At the PBE level, SnTiSi2O8 (I-4m2, No. 119) (remark: doubtful: it includes the strain energy of another functional's geometry) shows a heat of formation of -2.36 eV/atom. According to PBE, Nb2AsP (Pc, No. 7) has a lattice constant a of 4.821 Å, a length of lattice vector b of 4.820 Å, a unit-cell edge length c of 6.272 Å, a ρ of 7.199 g cm⁻³, an average nearest-neighbor distance of 2.567 Å and an angle β between the conventional lattice vectors a and c of 112.6 °. At the rev-vdW-DF2 level, WNbVSi6 (P2, No. 3) (remark: doubtful: the k-mesh, or the interpolation on it, may be too coarse) shows a D(E) averaged from about 0.2 eV below to about 0.2 eV above EF of 0.369 states/eV per atom. According to PBEsol, TaWCN (Pmm2, No. 25) has an atomic volume of 10.5 A^3/atom. At the rigid-ion Morse (force field) level, Al4MgZnO8 (F-43m, No. 216) (ε_biax = +1% in the (111) plane) shows an atomic volume of 9.5 A^3/atom. At the PBE level, RuFeAl2 (P4/mmm) (at 6 GPa) (remark: doubtful) shows a net magnetization of 0.21 μB per atom. According to PBEsol, HfO2 (I4_1/amd, No. 141) has a heat of formation of -3.30 eV/atom. In the lab, HfO2 (P21/c) shows a formation enthalpy of -1145 kJ/mol (298 K, Barin thermochemical tables). At the PBE level, AgCu5I6 (Pm, No. 6) (+0.75% axial strain in the [010] direction) shows an orientationally averaged effective hole mass (harmonic average) of 0.438 m_0, a strain energy Es of 0.179 meV atom⁻¹ and a σ (uniaxial, tension positive) of 0.271 GPa.